At the r2SCAN+D3(BJ) level, Te4BiAs3Cl4 (space group No. 8) shows a ΔHf of -0.47 eV atom⁻¹.
At the DFT (PBEsol) level, Ba2CaAl2P4 (space group No. 12) shows a ΔHf of -1.01 eV atom⁻¹.
Experimentally, SnS (Pnma) has a formation enthalpy of -100 kJ/mol (298 K). According to SevenNet-0 (machine-learned potential), SnS (space group P212121) has a ΔHf of -0.44 eV atom⁻¹.
At the hybrid DFT (HSE06) level, LaNi3Zn2 (space group No. 63) (remark: doubtful: it includes the strain energy of another functional's geometry) shows a ΔHf of -0.26 eV atom⁻¹.
According to hybrid DFT (HSE06), GaAl2P3 (space group No. 157) has a ΔHf of -0.66 eV atom⁻¹.
At the hybrid DFT (HSE06) level, HfNbCN (space group No. 156) (remark: doubtful: it includes the strain energy of another functional's geometry) shows a ΔHf of -1.14 eV atom⁻¹.
According to PET-OMat-S (machine-learned potential), Ga6PAs5 (space group C2) has a ΔHf of -0.34 eV atom⁻¹.
At the DFT (LDA) level, a sheet of Ge2PtSe2Te2 (space group No. 12) (1 layer thick) (remark: doubtful: it includes the strain energy of another functional's geometry) shows a ΔHf of -0.18 eV atom⁻¹.
At the PET-OMAD-S (machine-learned potential) level, Al8N2P4SbAs (space group No. 38) shows a ΔHf of -0.55 eV atom⁻¹.
At the MS2 level, a sheet of IrSF (space group No. 156) (1 layer thick) (remark: doubtful: it includes the strain energy of another functional's geometry) shows a ΔHf of -0.65 eV atom⁻¹.
According to PET-OMat-S (machine-learned potential), Cs2SrMnBr6 (space group No. 164) has a ΔHf of -1.76 eV atom⁻¹.
According to MACE-MPA-0 (machine-learned potential), Ag6GeSO8 (space group No. 141) has a ΔHf of -0.88 eV atom⁻¹.
At the SOGGA level, Zn3RuOs2F18 (space group No. 143) shows a ΔHf of -1.77 eV atom⁻¹.
At the MS-PBEl level, Sc3AsTe3 (space group P21/m) (remark: doubtful: it includes the strain energy of another functional's geometry) shows a ΔHf of -1.29 eV atom⁻¹.
At the SCAN+rVV10 level, BaAs (space group No. 189) (remark: doubtful: it includes the strain energy of another functional's geometry) shows a ΔHf of -1.26 eV atom⁻¹.
In the lab, GeO2 (P3121) shows a formation enthalpy of -550 kJ/mol (298 K, thermochemical tables). According to DFT (PBEsol), α-quartz germanium dioxide (space group No. 152) has a ΔHf of -1.63 eV atom⁻¹.